How well do first-principles methods describe C4H2P2OCl4 (P-421m)?

### Volume
| source | value | notes |
|---|---|---|
| expt. | 19.62 Å³/atom | 193 K, diffraction |
| r2SCAN+rVV10 | 18.96 Å³/atom | calculated |
| r2SCAN+D4 | 19.42 Å³/atom | calculated |